DFT results

CdKSbCl6(11-20) surface in P312 (t_film = 6.8 Å) was studied in r²SCAN, where its calculated E_g (direct) equals 4.165 eV.

Within r2SCAN+rVV10, FeSeS in P213 is found to have a calculated E_g (direct) of 0.680 eV.

Within HSE, ordered Mg0.25Cd0.25Zn0.5Te(11-20) surface in P3m1 (t_film = 11.0 Å) is found to have a calculated E_g (direct) of 2.698 eV.

AgNa2Cl3(110) surface in I4/mmm (t_film = 11.1 Å) was studied in N12-SX, where its calculated E_g (direct) equals 4.098 eV.

A (100) film of ordered Hg0.5Zn0.5S (thickness: approx. 10 Å, indexing: ordered cell, substitution: Se for outermost S) was studied in HSE, where its calculated E_g (direct) equals 2.244 eV.

Within HSE, In3Te2(11-20) surface in R-3m (t_film = 4.3 Å) (remark: doubtful) is found to have a calculated E_g (direct) of 0.519 eV.

In2AsBi(110) surface in I-42d (t_film = 4.6 Å) was studied in PBEsol+D3, where its calculated E_g (direct) equals 1.367 eV.

A sheet of Bi2STeI2 in Pm (1-layer-thick film) was studied in GW (G₀W₀@PBEsol), where its calculated E_g (direct) equals 2.894 eV.

LuLiSTe(11-20) surface in P3m1 (t_film = 12.2 Å) was studied in TASK, where its calculated E_g (direct) equals 3.252 eV.

A sheet of As4S3Te3 in Cm (2 layers) was studied in HSE06@PBE, where its calculated E_g (direct) equals 0.655 eV.

AgPtO2 in C2/m was studied in HISS, where its calculated E_g (direct) equals 2.516 eV.

Within HSE, Ga2AsBi(110) surface in I-42d (t_film = 6.4 Å) is found to have a calculated E_g (direct) of 0.818 eV.

GeO2(010) surface in Pna21 (t_film = 7.2 Å) was studied in HSE, where its calculated E_g (direct) equals 4.121 eV. When bulk GeO2 (rutile, P42/mnm) is measured, the band gap is 4.68 eV (10 K, optical absorption).

Within sX-LDA, the (010) surface of GaAl2B2N5 in Imm2 (21.4 Å film) is found to have a calculated E_g (direct) of 2.822 eV.

Ga3In3Se4Te2 in Cm was studied in HSE06@PBE, where its calculated E_g (direct) equals 1.114 eV.

ordered In0.75Ga0.25P in I-42m was studied in r2SCAN+D3(BJ)-ATM, where its calculated E_g (direct) equals 1.320 eV. In experiments on In0.75Ga0.25P (P63mc), the band gap is 1.6 eV (nanostructure, 10 K, photoluminescence assigned to band-to-band emission).